First-principles data

With DFT-HSE06, we obtain for monoclinic YSc₃O₆ in P2₁/m a lattice thermal conductivity along a at 300 K by the Boltzmann equation in HSE06 of 4.62 W/(m K), a lattice thermal conductivity along b at 300 K by the Boltzmann equation in HSE06 of 8.74 W/(m K), a lattice thermal conductivity along c at 300 K by the Boltzmann equation in HSE06 of 5.41 W/(m K), a free path beyond which half of the heat is carried at 300 K by the Boltzmann equation in HSE06 of 15.8 nm, a mean lattice thermal conductivity with one isotope of each element at 300 K by the Boltzmann equation in HSE06 of 6.34 W/(m K) and a share of the heat-carrying phonons' scattering that is by four-phonon collisions at 300 K by the Boltzmann equation in HSE06 of 4.0 %.
Calculations on hexagonal ZnSe in P6₃mc with DFT-HSE06 yield a lattice thermal conductivity in its best direction at 300 K by the Boltzmann equation in HSE06 of 15.55 W/(m K).
Calculations on trigonal GaGeSb in P3̄m1 with r²SCAN+rVV10 yield a net moment of 0.00 μB/atom.
With DFT-r2SCAN, we obtain for monoclinic wolframite ScNbO₄ a mean screening shift of O 1s of 1.35 eV.
Calculations on monoclinic Cd₂Zn₂SeS₃ in C2 with Boltzmann equation in r²SCAN+rVV10 yield a share of the lattice thermal conductivity that is tunnelling between modes at 300 K by the Boltzmann equation in r2SCAN of 0.97 %, a ratio of the best direction's lattice thermal conductivity to the worst's at 300 K by the Boltzmann equation in r2SCAN of 1.09, a lattice thermal conductivity in its worst direction at 300 K by the Boltzmann equation in r2SCAN of 7.49 W/(m K), a mean width of the phonons, as a share of their frequency, at 300 K by the Boltzmann equation in r2SCAN of 1.33 % and a mean lattice thermal conductivity at 300 K by the Boltzmann equation in r2SCAN of 7.73 W/(m K).
Calculations on orthorhombic InAlN₂ in Pna2₁ with r²SCAN+rVV10 yield a bulk modulus of 177 GPa.
Calculations on trigonal PbBPO₅ in P3₁21 with DFT-r2SCAN yield a volume of 11.9 Å³/atom. Experiment gives it a volume of 11.55 Å³/atom (diffraction).
Calculations on the orthorhombic Ba₃RhO₅ (0 1 1) surface in Immm with DFT-r2SCAN yield a surface energy of 0.70 J/m2.